Simulation summary

Formula, Symmetry, System, Functional, Remark, Result, expt.
HfNiGe, F-43m, -, WC, -, directionally averaged hole effective mass (harmonic mean) 0.535 m_e, -
CaRu2P2, I4/mmm, -, DFT (LDA), -, density of states within about 0.2 eV of the Fermi energy 0.282 states/eV per atom, -
Pt (platinum), -, ε_biax = -1.5% in the (001) plane, DFT-PBEsol, -, volume per atom 15 Å3/atom, unstrained Pt (Fm-3m): volume 15.08 Å³/atom (diffraction)
hexagonal cadmium selenide, -, ε_biax = -1% in the (0001) plane, r²SCAN+rVV10, -, directionally averaged hole effective mass (harmonic mean) 0.261 m_e, unstrained CdSe (P63mc): hole mass 0.6 m_e
Al2SbAs, P-4m2, -, DFT-PBEsol, -, B_0 62 GPa, -
ZrPtGe, F-43m, "+2% (111) biaxial strain, out-of-plane dimension fixed", DFT-PBEsol, -, strain energy 15.82 meV/atom; mean in-plane stress σ_∥ (positive = tensile) 6.737 GPa, -
ZrNb2C3, P-3m1, at the lattice parameters of TaNb2C3, DFT-r2SCAN, -, out-of-plane (c-axis) ρλ product 12.18 10⁻¹⁶ Ω m², -
AlN (aluminum nitride), -, ε_biax = -0.5% in the (10-10) plane, MEAM (force field), -, strain energy 0.487 meV/atom; mean in-plane stress σ_∥ (positive = tensile) -1.500 GPa, -
hexagonal zinc sulfide, -, -, DFT-r2SCAN, -, computed E_g (direct) 2.807 eV, "band gap 3.91 eV (2H, 2 K, gap at Gamma)"
zinc-blende BP, F-43m, +0.5% uniaxial strain along [111], DFT (LDA), -, volume per atom 11 Å3/atom, unstrained BP (F-43m): volume 11.77 Å³/atom (diffraction)
zinc-blende aluminum phosphide, F-43m, -, DFT-HSE06, -, computed band gap 2.4 eV, band gap 2.45 eV (300 K)
rock-salt barium telluride, Fm-3m, at 3 GPa, PBE+D3(BJ), -, volume per atom 39 Å3/atom, BaTe (Fm-3m) at ambient pressure: volume 42.62 Å³/atom (diffraction)
cubic BAs, F-43m, -1.6% biaxial strain in the (111) plane, GFN1-xTB (tight binding), -, volume per atom 13 Å3/atom, unstrained BAs (F-43m): volume 13.63 Å³/atom (diffraction)
vacancy-ordered double perovskite cesium hexachlorostannate, -, at 6 GPa, GLLB-SC, -, electron band mass 0.41 m_e, -
K2SrC2O6, R-3m, on the lattice of K2CaC2O6, DFT-PBEsol, -, computed band gap 4.2 eV, -
SiGe, Imm2, -, DFT-PBEsol, without LO-TO splitting, highest optical phonon frequency at Γ 457 1/cm, "Si0.5Ge0.5 (diamond-type random alloy, Fd-3m): highest zone-centre phonon 490 cm⁻¹ (film, 300 K, Raman scattering)"
half-Heusler lithium zinc arsenide, -, -, DFT-PBEsol, without LO-TO splitting, highest optical phonon frequency at Γ 333 1/cm, -
CuAl, Pmmn, -, DFT-PBE, -, volume per atom 14 Å3/atom, CuAl (C2/m): volume 14.03 Å³/atom (diffraction)
defect chalcopyrite CdGa2S4, I-4, -, DFT-PBEsol, -, computed band gap 2.2 eV, "band gap 3.44 eV (single crystal, photoelectric measurements)"
CaMg2Bi2, P-3m1, -, DFT-PBEsol, -, volume per atom 29 Å3/atom, "volume 29.57 Å³/atom (173 K, diffraction)"
CuRh, P4/mmm, -, PET-OMAD-S (machine-learned potential), -, Hill shear modulus 71.57 GPa; aggregate Young's modulus Y (VRH) 193.6 GPa; ω_max(Γ) of the simulation cell 260.3 1/cm; enthalpy of mixing ΔH_mix with respect to pure Fm-3m rhodium and Fm-3m copper 141.7 meV/atom; Voigt-Reuss-Hill Poisson ratio ν_VRH 0.352; longitudinal wave velocity of the polycrystalline aggregate 5.340 km s⁻¹, -
cubic sodium sulfide, -, "+3% (110) biaxial strain, out-of-plane dimension fixed", PW91, -, computed band gap 2.2 eV, -
BaCdO2, P4/mmm, -, PBE+D3, doubtful, density of states within about 0.4 eV of the Fermi energy 0.121 states/eV per atom, -
InSb (indium antimonide), -, at 4 GPa, DFT-PBEsol, -, a-axis length 6.353 Å; calculated density 6.127 g/cm^3; average nearest-neighbor distance ⟨d_NN⟩ 2.751 Å; minimum first-shell coordination distance d_min of Sb 2.751 Å; longest center-to-vertex distance in the Sb coordination polyhedron 2.751 Å; volume change -7.550 %, "InSb (F-43m) at ambient pressure: a = 6.46 Å, density 5.77 g/cm³ (300 K)"